According to HSE06, BiOsO4 (space group C2/c) has a calculated direct gap Eg^dir of 1.59 eV and a theoretical density of 10.03 g/cm3.
According to r2SCAN, chalcopyrite In0.5Ga0.5P has a calculated direct gap Eg^dir of 1.59 eV. In the lab, In0.5Ga0.5P (alloy, F-43m) shows a band gap of 1.9 eV (295 K).
At the HSEsol level, ZnAl2Sb2Te (space group Cm) shows a calculated direct gap Eg^dir of 1.44 eV and a theoretical density of 4.75 g/cm3.
According to r²SCAN+rVV10, BaBe2O3 (space group P63/mmc) has a calculated direct gap Eg^dir of 4.14 eV.
At the HSEsol level, KAgS2 (space group P4/mbm) shows a calculated direct gap Eg^dir of 1.95 eV, a theoretical density of 3.63 g/cm3 and a formation energy with respect to competing phases of 165 meV per atom.
At the HSE06 level, orthorhombic dicalcium silicide shows a calculated direct gap Eg^dir of 0.71 eV. In the lab, it shows a band gap of 0.9 eV (298 K).
According to HSE06, RbTiMo2O8 (space group P-3m1) has a calculated direct gap Eg^dir of 0.87 eV.
According to HSE06, Hg2CoTaO6 (space group R-3) has a calculated direct gap Eg^dir of 2.80 eV.